* Ag2 In2 La1 Mg1 (No. 164): PET-MAD-S 1.6 (machine-learned potential) formation energy -0.40 eV/atom
* Ni1 Pd2 Sc6 Zn3 (No. 65): MACE-MPA-0 (machine-learned potential) transverse speed of sound in a polycrystal 2.646 km/s, elastic Debye temperature 334.7 K
* titanium (Ti) (No. 191): r2SCAN+rVV10 volume 16.9 Å³/atom; vs measured: Ti (P63/mmc): volume = 17.66 Å³/atom (diffraction)
* ScAlO3 (R3c): r²SCAN density 4.076 g/cm³, mean distance to the nearest neighbour 1.912 Å, lattice constant a 5.076 Å, lattice constant c 13.14 Å, mean distance from the Sc site to its 6 nearest neighbours 2.135 Å; vs measured: ScAlO3 (perovskite, Pnma): density = 4.28 g/cm³
* Cd5 Hg3 S8 (No. 160): r²SCAN formation energy -0.60 eV/atom
* Se3 Ti2 (No. 167): HISS volume 20.9 Å³/atom
* Ni1 Si1 Y1 (No. 129): r²SCAN (remark: without LO-TO splitting) highest zone-center phonon frequency 328 cm-1
* C1 Si5 Y8 (No. 82), +1.2% biaxial strain in the (001) plane: PET-OMat-S (machine-learned potential) energy relative to the unstrained cell 3.369 meV/atom, mean in-plane stress, positive in tension 1.887 GPa